First-principles data

Na6O2BrI (space group P4/mmm) by PBE+D3(BJ) -> cell volume per atom 19 Å³/atom
rock-salt InSb (space group Fm-3m), +0.5% biaxial strain in the (001) plane by DFT (PBEsol) -> cell volume per atom 28 Å³/atom; vs experimental value: unstrained InSb (F-43m): volume = 33.98 Å³/atom (diffraction)
NbP (niobium phosphide) (space group P$\bar{6}$m2, #187) by r2SCAN meta-GGA -> cell volume per atom 16 Å³/atom
Sn$_2$NiCu$_3$Ag$_2$ (space group Pm, #6), +3% axial strain in the [001] direction by MACE-MPA-0 (machine-learned potential) -> cell volume per atom 16 Å³/atom
simple cubic germanium by PET-MAD-S 1.6 (machine-learned potential) -> cell volume per atom 19 Å³/atom; vs experimental value: Ge (Fd-3m): volume = 22.63 Å³/atom (diffraction)
spinel ZnCr2S4 (space group Fd-3m) by DFT (PBE) -> cell volume per atom 18 Å³/atom; vs experimental value: volume = 17.72 Å³/atom (diffraction)
NiAs-type chromium antimonide (space group P6$_3$/mmc, #194), treated as non-magnetic by DFT (PBEsol) -> cell volume per atom 18 Å³/atom; vs experimental value: CrSb (P63/mmc): volume = 19.88 Å³/atom (diffraction)
In$_2$CuCoLi$_4$ (space group R3m, #160), (11$\bar{2}$0)-plane biaxial strain: +0.75% by DFT (PBEsol) -> cell volume per atom 15 Å³/atom
ordered Ga$_{0.4}$Al$_{0.6}$P (space group I$\bar{4}$m2, #119), under an applied pressure of 4.5 GPa by GFN1-xTB (tight binding) -> cell volume per atom 21 Å³/atom
OsCaO$_3$ (space group I4/mcm, #140), +1.5% axial strain in the [110] direction by DFT (PBE) -> cell volume per atom 12 Å³/atom
TiGe2N4 (space group R3m) by PET-MAD-S 1.6 (machine-learned potential) -> cell volume per atom 10 Å³/atom
SnMgNi$_4$ (space group P$\bar{6}$m2, #187), under an applied pressure of 10 GPa by PET-MAD-S 1.6 (machine-learned potential) -> cell volume per atom 12 Å³/atom
TiGeSi (space group P2, #3), under an applied pressure of 8 GPa by DFT (PBE) -> cell volume per atom 14 Å³/atom
Fe$_3$Y (space group R$\bar{3}$m, #166), -0.75% axial strain in the [0001] direction by DFT (PBEsol) -> cell volume per atom 14 Å³/atom
MoW$_2$Si$_6$ (space group C2/m, #12), (010)-plane biaxial strain: +0.5% by r2SCAN meta-GGA -> cell volume per atom 14 Å³/atom
AlGa$_2$PAs$_2$ (space group Pm, #6) by DFT (PBEsol) -> cell volume per atom 22 Å³/atom
Ba4HfZr3O12 (space group Im-3m), +2% biaxial strain in the (001) plane by DFT-LDA -> cell volume per atom 15 Å³/atom
ReNbS$_4$ (space group P$\bar{6}$m2, #187) by r2SCAN+D3(BJ) -> cell volume per atom 18 Å³/atom
NbSSe (space group P6$_3$mc, #186) by PBE+D3(BJ) -> cell volume per atom 20 Å³/atom
GaAl2BAs4 (space group Cm) by DFT (PBE) -> cell volume per atom 22 Å³/atom
Ti$_2$ZrPb$_3$O$_9$ (space group P$\bar{3}$m1, #164) by MACE-MPA-0 (machine-learned potential) -> cell volume per atom 13 Å³/atom
LiNbSe3 (space group R-3c), at 4 GPa by r2SCAN meta-GGA -> cell volume per atom 21 Å³/atom
BaSrTi2O6 (space group Pmm2) by DFT-LDA -> cell volume per atom 12 Å³/atom
CrVO$_3$ (space group R32, #155) by DFT (PBE) (remark: not the ground state) -> cell volume per atom 10 Å³/atom
bct indium by DFT (PBE) -> cell volume per atom 28 Å³/atom; vs experimental value: volume = 26.14 Å³/atom (diffraction)
CdAlS2Cl (space group P2/m), at 4.5 GPa by SevenNet-l3i5 (machine-learned potential) -> cell volume per atom 21 Å³/atom
WZr$_2$Ge$_6$ (space group C222, #21) by DFT (PBEsol) -> cell volume per atom 17 Å³/atom
TaO$_4$ (space group P4/mcc, #124) by DFT (PBEsol) -> cell volume per atom 11 Å³/atom
α-quartz silicon dioxide by DFT (PBEsol) -> cell volume per atom 13 Å³/atom; vs experimental value: volume = 12.56 Å³/atom (diffraction)
Al$_2$Ga$_2$GeO$_8$ (space group C2/m, #12), -1% axial strain in the [001] direction by MACE-MPA-0+D3(BJ) (machine-learned potential) -> cell volume per atom 10 Å³/atom
Ta$_3$Ti$_3$C$_4$Si$_2$ (space group P3m1, #156) by DFT (PBEsol) -> cell volume per atom 12 Å³/atom
rhombohedral perovskite lanthanum gallate by DFT (PBE) -> cell volume per atom 12 Å³/atom; vs experimental value: volume = 11.91 Å³/atom (diffraction)